{"compound": "HfTiSnS6", "space_group": "R-3", "system": "+1.5% uniaxial strain along [11-20]", "method": "rev-vdW-DF2", "volume per atom [A^3/atom]": 22}
{"compound": "Fe₃CoPdNi", "space_group": "P3m1", "method": "EAM (force field)", "bulk modulus K [GPa]": 171}
{"compound": "HfTi₂Al₂N₅", "space_group": "R3̄m", "method": "BEEF-vdW", "N(E) within ~0.2 eV of E_F [states/eV per atom]": 0.273}
{"compound": "alpha-NiMoO4", "space_group": "C2/m", "system": "+2.4% biaxial strain in the (001) plane", "method": "HSE", "volume per atom [A^3/atom]": 13}
{"compound": "VW₂MoSe₈", "space_group": "Imm2", "method": "r2SCAN+D3(BJ)", "volume per atom [A^3/atom]": 20}
{"compound": "CdHgSSe", "space_group": "P3m1", "method": "Stillinger-Weber (force field)", "remark": "without LO-TO splitting", "ω_max(Γ) [cm⁻¹]": 357}
{"compound": "Sr₂CaNBi", "space_group": "P4/mmm", "method": "GGA-PBEsol", "Debye temperature from elastic constants [K]": 304.0}
{"compound": "Mg₂CdZnTe₄", "space_group": "Cm", "system": "uniaxial [001] strain of -1.5%", "method": "MACE-MPA-0 (machine-learned potential)", "volume per atom [A^3/atom]": 34}
{"compound": "GeSeTe", "system": "sheet, biaxial strain ε_∥ = +0.5%", "method": "GGA-PBEsol", "lowest Γ-point phonon frequency excluding acoustic modes (imaginary reported as negative) [cm⁻¹]": 73.04}
{"compound": "β-tridymite SiO2", "space_group": "P63/mmc", "system": "+1.2% shear strain between [1-100] and [0001]", "observed": "unstrained SiO2 (tridymite, P63/mmc): refractive index 1.47 (high-temperature polymorph); unstrained SiO2 (α-quartz, P3121): exciton binding energy 0.6 eV (single crystal, approximate, absorption edge minus first exciton peak)", "method": "HSE06+BSE", "exciton binding energy (lowest direct state) [eV]": 1.378, "real part of the complex refractive index at 589 nm with excitonic effects": 1.496}
{"compound": "C₈O₄Te₂", "space_group": "Pnnm", "system": "biaxially strained by +3% in the (001) plane", "method": "HSE06+D3", "cell parameter a [angstrom]": 4.547, "unit-cell parameter b [angstrom]": 9.130, "unit-cell parameter c [angstrom]": 12.00, "mass density [g cm⁻³]": 2.768, "average nearest-neighbor distance [angstrom]": 1.378, "min. C–1NN distance [angstrom]": 1.204}
{"compound": "LiTaS₃", "space_group": "Pnma", "system": "biaxially strained by +2% in the (010) plane", "method": "GGA-PBEsol", "computed minimum vertical band gap [eV]": 0.491}
{"compound": "SrGaSiH", "space_group": "P3m1", "observed": "volume 19.00 Å³/atom (diffraction)", "method": "r²SCAN", "volume per atom [A^3/atom]": 19}
{"compound": "ordered GaTe₀.₅S₀.₅", "space_group": "P6₃mc", "method": "HSE06+D3", "volume per atom [A^3/atom]": 26}
{"compound": "AlSBr", "space_group": "C2/m", "method": "r2SCAN0", "computed minimum vertical band gap [eV]": 5.479}
{"compound": "MnFe₃", "space_group": "R3̄m", "method": "DFT-LDA", "N(E) within ~0.2 eV of E_F [states/eV per atom]": 1.262, "⟨v_F⟩ [10⁵ m/s]": 2.700, "spin polarization ratio near the Fermi energy [%]": 41.18, "largest local magnetic moment (spin contribution) [μ_B]": 1.947}
{"compound": "PtSn₄", "space_group": "Ccce", "system": "uniaxial [100] strain of +1%", "observed": "unstrained PtSn4 (Ccce): volume 23.39 Å³/atom (diffraction)", "method": "HSE12", "volume per atom [A^3/atom]": 24}
{"compound": "CuAsSe₄", "space_group": "I4₁md", "method": "AM05", "N(E) within ~0.4 eV of E_F [states/eV per atom]": 0.772}
{"compound": "V5NiGe4", "space_group": "Pm", "method": "GGA-PBEsol", "⟨d_NN⟩ (V site, 11-fold coordination) [angstrom]": 2.620}
{"compound": "FeTe₃", "space_group": "P2₁/m", "method": "rev-vdW-DF2", "computed bandgap [eV]": 0.0}
{"compound": "Na₃AuS₂", "space_group": "R32", "system": "using the Ag₃AuS₂ cell parameters", "method": "HSE", "remark": "doubtful: a control may not isolate what it is meant to, or may not be quite as described", "computed bandgap [eV]": 3.3}
{"compound": "BaAs₃", "space_group": "C2/m", "system": "uniaxial [001] strain of +1%", "method": "PET-OMAD-S (machine-learned potential)", "volume per atom [A^3/atom]": 27}
{"compound": "Ba₂NiP₂", "space_group": "I4/mmm", "method": "PBEsol+SOC", "net magnetization [μB/atom]": 0.2}
{"compound": "Ni2Te", "space_group": "P63/mmc", "method": "HSE", "computed bandgap [eV]": 0.0}